Sb4 U3 (I-43d) by the Hubbard-I limit (on PBEsol, with multiplets scaled as the lanthanides' are) -> f-ion oxidation state (Hubbard-I) 4, Hubbard-I charge-transfer energy Δ_CT (filled bands → f shell) 0.1 eV
CaEuN2 (C2/m) by the Hubbard-I limit (on PBEsol, with multiplets scaled to measurement) -> f-ion oxidation state (Hubbard-I) 3, Hubbard-I charge-transfer energy Δ_CT (filled bands → f shell) 1.0 eV
O6 Pm2 Se1 (P21/c) by the Hubbard-I limit (on PBEsol, with multiplets scaled to measurement) -> f-ion oxidation state (Hubbard-I) 3, Hubbard-I charge-transfer energy Δ_CT (filled bands → f shell) 5.2 eV
Cs3 O3 Pr1 (C2/m) by the Hubbard-I limit (on PBEsol, with multiplets scaled to measurement) -> f-ion oxidation state (Hubbard-I) 3, Hubbard-I charge-transfer energy Δ_CT (filled bands → f shell) 5.2 eV